| formula | symmetry | system | functional | remark | result | lab value |
|---|---|---|---|---|---|---|
| Te2AsPCl2 | Cm | - | DD-PBE0+SOC | doubtful: the k-points may have missed a band edge, or a crossing of bands | calculated smallest valence-to-conduction band gap at the same k-point 1.056 eV | - |
| ZrIr<sub>7</sub> | Fm-3m | +2% [110] uniaxial strain, lateral dimensions fixed | r2SCAN | - | density of states N(E) averaged over approximately E<sub>F</sub> ± 0.2 eV 0.723 states/eV per atom; strain energy 10.67 meV per atom; uniaxial stress (tension positive) 11.17 GPa | - |
| alpha-nickel(II) molybdate | - | - | SOGGA | - | magnetic moment 0.33 μB per atom | - |
| CrRuP | Pnma | - | LMBJ | - | maximum local spin moment 2.711 Bohr magnetons | - |
| VTi<sub>2</sub>Si<sub>3</sub>C<sub>6</sub> | P3m1 | P = 6 GPa | rSCAN | - | density of states N(E) averaged over approximately E<sub>F</sub> ± 0.4 eV 0.272 states/eV per atom | - |
| CrTaF<sub>6</sub> | P4/mmm | P4/mmm configuration, 67% heteroatomic pairs | PBEsol | - | density of states N(E) averaged over approximately E<sub>F</sub> ± 0.4 eV 0.480 states/eV per atom; spin polarization ratio near the Fermi energy 12.90 %; maximum local spin moment 3.674 Bohr magnetons; relative energy vs. Fm-3m ordering 15.49 meV per atom | - |
| Ag<sub>2</sub>PdAuSn<sub>2</sub> | P4/nmm | in the Cu<sub>2</sub>PdAuSn<sub>2</sub> lattice | r2SCAN | - | average nearest-neighbor distance ⟨d<sub>NN</sub>⟩ 2.607 Å; average nearest-neighbor distance at the 12-coordinate Ag site 2.822 Å | - |
| Ba<sub>2</sub>Ag<sub>4</sub>InGe<sub>3</sub> | P-4m2 | in the Ba<sub>2</sub>Ag<sub>4</sub>InSn<sub>3</sub> lattice | HSE03 | - | calculated E<sub>g</sub> 0.00 eV | - |
| Sc<sub>5</sub>Fe<sub>4</sub>Ga | P4/mmm | - | PET-OMat-S (machine-learned potential) | - | volume 16.4 A^3/atom | - |
| Sr<sub>2</sub>MgPd<sub>4</sub>Sb<sub>3</sub> | P-4m2 | +3.6% equibiaxial strain in (100), other strain components zero | PBEsol | doubtful | strain energy 32.04 meV per atom | - |
| Cd<sub>2</sub>SiGeP<sub>3</sub>Bi | P1 | - | LDA | - | calculated E<sub>g</sub> 0.37 eV | - |
| LiLuNiPb | F-43m | +1% biaxial strain in the (001) plane | HSE06 | - | volume 17.6 A^3/atom | - |
| LaIrRhPt<sub>3</sub> | Imma | - | r2SCAN | - | heat of formation -0.67 eV per atom | - |
| CoRuAg<sub>14</sub> | Cmmm | - | HSE06 | - | magnetic moment 0.23 μB per atom | - |
| Pb<sub>2</sub>ZrO<sub>2</sub>Se<sub>2</sub> | I4/mmm | +3% [110] uniaxial strain, lateral dimensions fixed | r2SCAN+SOC | - | electron effective mass 0.34 m0 | - |
| Sn<sub>2</sub>Nb<sub>2</sub>O<sub>7</sub> | C2/m | - | PBEsol | - | hole effective mass (harmonic mean over directions) 0.685 m0 | - |
| Ba<sub>2</sub>MnP<sub>2</sub>O<sub>8</sub> | C2/m | +1.6% (001) biaxial strain | CHGNet 0.3.0 (machine-learned potential) | - | volume 17.4 A^3/atom | unstrained Ba2MnP2O8 (P21/c): volume = 14.89 Å³/atom (diffraction) |
| C11b niobium disilicide | - | - | CHGNet 0.3.0 (machine-learned potential) | - | volume 14.9 A^3/atom | NbSi2 (P6222): volume = 14.60 Å³/atom (diffraction) |
| Zn<sub>4</sub>S<sub>2</sub>SeTe | P3m1 | - | r2SCAN | - | electron effective mass 0.17 m0 | - |
| AlGaO<sub>3</sub> | C2/c | -0.8% (001) biaxial strain | PBEsol | - | calculated E<sub>g</sub> 3.02 eV | AlGaO3 (alloy, R-3c): band gap = 6.45 eV (film, XPS energy-loss onset) |
| B1 common salt | - | +1.5% (110) biaxial strain | PBEsol | - | volume 22.5 A^3/atom | unstrained NaCl (Fm-3m): volume = 22.42 Å³/atom (295 K, diffraction) |
| Cu<sub>2</sub>AlBSe<sub>4</sub> | I-4 | - | PET-OMAD-S+D3(BJ) (machine-learned potential) | - | Hill shear modulus 34.69 GPa; VRH-averaged elastic modulus E 92.13 GPa; C<sub>11</sub> 118.8 GPa; C<sub>12</sub> 73.89 GPa; C<sub>13</sub> 74.54 GPa; C<sub>33</sub> 118.9 GPa | - |
| La<sub>4</sub>SnPTe<sub>2</sub> | P2/m | - | r2SCAN | - | incompressibility 57 GPa | - |
| Ag<sub>4</sub>TeSe<sub>2</sub> | P1 | [100] axis strained uniaxially by +2% | HSE06 | doubtful | calculated E<sub>g</sub> 0.70 eV | - |